Simulation summary

## Ba8Si3GeO16 in Pm, #6
r2SCAN results
remark: doubtful
hole mass (harmonic mean over directions): 3.138 m_e

## FeCo3 in R-3m, #166
r2SCAN results
density of states within about 0.2 eV of the Fermi level: 0.706 states/eV per atom
mean Fermi velocity: 4.163 10⁵ m/s
spin polarisation near the Fermi level: -64.31 %
largest spin moment on one atom: 2.832 μB

## theta-Al2O3
r2SCAN+D4 results
mean electronic relative permittivity: 3.001
long-wavelength refractive index (mean over directions): 1.732
experiment: Al2O3 (phase not stated): electronic permittivity = 3.1 (square of refractive index), refractive index = 1.76 (mean index)

## L12 Fe3Pt in Pm-3m, #221, +2.4% biaxial strain in the (110) plane
r2SCAN results
volume: 13.3 Å³/atom
experiment: unstrained Fe3Pt (Pm-3m): volume = 12.97 Å³/atom (diffraction)